Task: estimate the rSCAN result for AlBNP (space group P3m1, #156) (uniaxial strain ε = +1% along [11-20]).
Answer: theoretical band-gap energy 1.6 eV

In the lab, MgLa (Pm-3m) shows a volume of 31.29 Å³/atom (diffraction).
Task: estimate the LDA result for B2 MgLa (space group Pm-3m).
Answer: volume 29 Å^3/atom

Q: What does LDA give for TaRuAgAl (space group I-4m2)?
A: The DOS near E_F (about ±0.2 eV) is 0.938 states/eV per atom and the mean Fermi velocity ⟨v_F⟩ is 3.208 10⁵ m/s.

Q: What does PBEsol give for tetragonal GeS2 (space group I-42d, #122)?
A: The elastic stiffness coefficient c13 is 23.25 GPa, the elastic stiffness coefficient c33 is 41.09 GPa, the elastic stiffness coefficient c44 is 25.48 GPa, the Poisson's ratio ν_H in the Hill approximation is 0.230, the polycrystalline longitudinal sound velocity is 3.538 km s⁻¹ and the shear sound speed (polycrystalline) is 2.095 km s⁻¹.

Q: What does PET-OMat-S (machine-learned potential) give for Heusler LiAg2Sn (space group Fm-3m, #225)?
A: The E_form is -0.2 eV per atom.

In experiments on AgAlS2 (I-42d), the band gap is 3.13 eV (single crystal, room-temperature gap).
Task: estimate the HSE06@PBE result for chalcopyrite AgAlS2.
Answer: theoretical lowest direct bandgap 3.113 eV

In experiments on Ru (P63/mmc), the band gap is 0 eV (a metal, no gap).
Task: estimate the rSCAN result for hcp Ru.
Answer: theoretical band-gap energy 0.0 eV

Task: estimate the PBEsol result for Cr3Si-type Nb3Sb (at p = 6 GPa) (remark: doubtful).
Answer: DOS near E_F (about ±0.2 eV) 0.455 states/eV per atom

Q: What does PBEsol give for the zirconium ruthenium nickel silicide ZrRuNiSi2 (space group I-4m2, #119)?
A: The DOS near E_F (about ±0.2 eV) is 0.475 states/eV per atom, the isotropic shear modulus μ (Hill approximation) is 98.80 GPa, the isotropic Young's modulus in the Voigt–Reuss–Hill (VRH) scheme is 254.0 GPa, the elastic stiffness coefficient c11 is 298.7 GPa, the elastic stiffness coefficient c12 is 147.1 GPa and the elastic stiffness coefficient c13 is 136.9 GPa.

Q: What does PBE+D3(BJ) give for the gallium aluminum oxide GaAlO3 (space group R3m, #160) (under biaxial strain of -1% in the (0001) plane)?
A: The shear sound speed (polycrystalline) is 3.229 km s⁻¹ and the θ_D from the mean sound velocity is 492.1 K.

Task: estimate the PBEsol result for Sr3Ca intermetallic (space group Pm-3m, #221).
Answer: theoretical band-gap energy 0.0 eV

Task: estimate the PBEsol result for AuCu3-type ScGa3 (under biaxial strain of -1.5% in the (111) plane).
Answer: ρ(300 K) 12 micro-ohm cm

Task: estimate the PBEsol+D3(BJ) result for rhombohedral NaN3 (uniaxial strain ε = +2% along [11-20]) (remark: doubtful: the cells may differ in a second way, such as a distortion that only some of them made, so their differences needn't come from the stated change).
Answer: directionally averaged hole effective mass (harmonic mean) 2.507 m_e

Q: What does LDA give for the scandium indium nitride ScInN2 (space group R3m, #160) (under biaxial strain of -1.6% in the (0001) plane)?
A: The elastic strain energy is 6.788 meV/atom and the direction-averaged in-plane stress σ_ip (positive for tension) is -4.757 GPa.

Task: estimate the PBEsol result for MgZn2O3 (space group I-4m2).
Answer: volume 12 Å^3/atom

Q: What does WC give for TiTaCo6 (space group P-6m2)?
A: The theoretical band-gap energy is 0.0 eV.

Q: What does PET-OMAD-S (machine-learned potential) give for Zn2SeTe (space group R3m, #160)?
A: The elastic stiffness coefficient c44 is 20.47 GPa, the Poisson's ratio ν_H in the Hill approximation is 0.305, the polycrystalline longitudinal sound velocity is 3.954 km s⁻¹, the shear sound speed (polycrystalline) is 2.095 km s⁻¹ and the θ_D from the mean sound velocity is 237.9 K.

Task: estimate the PBEsol result for TiPt2Al intermetallic (space group P4mm, #99).
Answer: elastic stiffness coefficient c13 131.1 GPa, elastic stiffness coefficient c33 313.6 GPa, elastic stiffness coefficient c44 71.05 GPa, orientationally averaged unscreened plasma frequency 3.295 eV, Drude plasma frequency for light polarized in the basal plane 2.854 eV and c-axis unscreened plasma energy 4.034 eV

Q: What does PBEsol give for Sr4H4Br3Cl (space group I4mm, #107)?
A: The polycrystalline longitudinal sound velocity is 4.029 km s⁻¹, the shear sound speed (polycrystalline) is 2.312 km s⁻¹ and the θ_D from the mean sound velocity is 279.7 K.

Experimentally, W (Im-3m) has a product of resistivity and mean free path of 10.1 10⁻¹⁶ Ω m² (film, by Fuchs' model, Fuchs-Sondheimer fit of resistivity against thickness). Experimentally, unstrained W (Im-3m) has a plasma energy of 6.4 eV and a plasma energy of 6.41 eV (Drude fit by eye to infrared optical constants).
Q: What does LDA give for α-W (under biaxial strain of -1% in the (111) plane)?
A: The DOS near E_F (about ±0.2 eV) is 0.476 states/eV per atom, the mean Fermi velocity ⟨v_F⟩ is 8.455 10⁵ m/s, the orientationally averaged unscreened plasma frequency is 8.260 eV, the Drude plasma frequency for light polarized in the basal plane is 8.258 eV, the c-axis unscreened plasma energy is 8.264 eV and the orientationally averaged ρλ figure of merit is 7.167 10⁻¹⁶ Ω m².

Q: What does r2SCAN give for the niobium vanadium boride NbVB (space group P3m1, #156)?
A: The product of resistivity and electron mean free path in the ab plane is 8.114 10⁻¹⁶ Ω m² and the c-axis resistivity–mean free path product is 14.78 10⁻¹⁶ Ω m².

Q: What does HSE06@PBE give for Cs2GeF6 (space group Fm-3m, #225)?
A: The theoretical band-gap energy is 8.7 eV.

As measured, unstrained Ag (Fm-3m) has a resistivity of 1.59 μΩ cm (bulk), a resistivity of 1.61 μΩ cm (298 K, high purity) and an electron–phonon coupling constant of 0.11 (tunnelling).
Q: What does PBEsol give for 4H-Ag (under biaxial strain of -4.5% in the (0001) plane)?
A: The e-ph resistivity at 300 K (I ∥ ab) is 1.516 micro-ohm cm, the phonon-limited resistivity along the c axis at 300 K is 1.857 micro-ohm cm, the electron-phonon coupling constant λ is 0.122 and the mean free path of electrons at 300 K is 52.77 nm.

Task: estimate the PBE result for AgCuAl2 (space group P2/m).
Answer: shear sound speed (polycrystalline) 2.217 km s⁻¹ and θ_D from the mean sound velocity 299.1 K